First-principles data

Q: What does r²SCAN give for tetragonal V₆WMo (P4/mmm)?
A: The lattice constant a is 4.281 Å, the lattice constant c is 6.061 Å, the density is 8.752 g/cm³ and the mean distance to the nearest neighbour is 2.621 Å.

Q: What does HSE06+D3 give for trigonal Zr₂Sn₂S₅Se₃ (P3m1) (P = 4 GPa)?
A: The lattice constant a is 3.644 Å, the lattice constant c is 22.67 Å, the density is 5.205 g/cm³, the mean distance to the nearest neighbour is 2.567 Å, the shortest distance from Se to its first shell of neighbours is 2.639 Å and the longest distance from Se to its first shell of neighbours is 2.658 Å.

Q: What does r2SCAN+D3(BJ) give for MgIn2S4 (P63mc)?
A: The lattice constant a is 3.970 Å, the lattice constant c is 23.91 Å, the density is 3.890 g/cm³, the mean distance to the nearest neighbour is 2.474 Å, the shortest distance from Mg to its first shell of neighbours is 2.366 Å and the longest distance from Mg to its first shell of neighbours is 2.604 Å.
In the lab, MgIn2S4 (spinel, Fd-3m) shows a density of 4.132 g/cm³ (X-ray density).

Task: estimate the r²SCAN result for orthorhombic MgNi₂ (Pnma).
Answer: lattice constant a 5.143 Å, lattice constant b 3.742 Å, lattice constant c 7.688 Å, density 6.361 g/cm³ and mean distance to the nearest neighbour 2.478 Å

Q: What does r²SCAN give for IrTi7 (Fm-3m)?
A: The lattice constant a is 8.088 Å, the density is 6.619 g/cm³, the mean distance to the nearest neighbour is 2.860 Å and the shortest distance from Ir to another atom is 2.860 Å.

Task: estimate the HSE06 result for monoclinic RbCN₅O₂ (Cc).
Answer: lattice constant a 12.02 Å, lattice constant b 5.337 Å, lattice constant c 8.976 Å, density 2.309 g/cm³, mean distance to the nearest neighbour 1.473 Å and β of the conventional cell 94.82 °

Task: estimate the r²SCAN result for orthorhombic Ti₇CoCu₈ (Pmm2).
Answer: lattice constant a 3.098 Å, lattice constant b 12.19 Å, lattice constant c 5.821 Å, density 6.816 g/cm³, mean distance to the nearest neighbour 2.528 Å and shortest distance from Co to its first shell of neighbours 2.441 Å

Q: What does r²SCAN give for monoclinic Nb₂InO₆ (C2/m) (P = 16 GPa)?
A: The lattice constant a is 9.787 Å, the lattice constant b is 3.665 Å, the lattice constant c is 6.600 Å, the density is 6.214 g/cm³, the mean distance to the nearest neighbour is 1.908 Å and the shortest distance from Nb to its first shell of neighbours is 1.877 Å.

Q: What does r2SCAN+D3(BJ) give for C7H5BrO2 (P21)?
A: The lattice constant a is 3.850 Å, the lattice constant b is 5.989 Å, the lattice constant c is 14.08 Å, the density is 2.056 g/cm³, the mean distance to the nearest neighbour is 1.185 Å and the β of the conventional cell is 90.31 °.

Q: What does r2SCAN+D3(BJ) give for As2SSe2 (R-3m) (at 4 GPa)?
A: The lattice constant a is 3.658 Å, the lattice constant c is 26.32 Å, the density is 5.551 g/cm³, the mean distance to the nearest neighbour is 2.590 Å, the shortest distance from As to its first shell of neighbours is 2.574 Å and the longest distance from As to its first shell of neighbours is 2.651 Å.

Q: What does r²SCAN give for tetragonal MoRh₆Sn (P4/mmm) (+1% biaxial strain parallel to (001))?
A: The lattice constant a is 3.913 Å, the lattice constant c is 7.712 Å, the density is 11.70 g/cm³, the mean distance to the nearest neighbour is 2.699 Å, the shortest distance from Mo to its first shell of neighbours is 2.677 Å and the longest distance from Mo to its first shell of neighbours is 2.767 Å.

Task: estimate the PBEsol result for Ba2CdReO6 (Fm-3m).
Answer: lattice constant a 8.290 Å, density 7.802 g/cm³ and mean distance to the nearest neighbour 2.148 Å
Experimentally, Ba2CdReO6 (Fm-3m) has a = 8.325 Å (300 K, powder X-ray diffraction).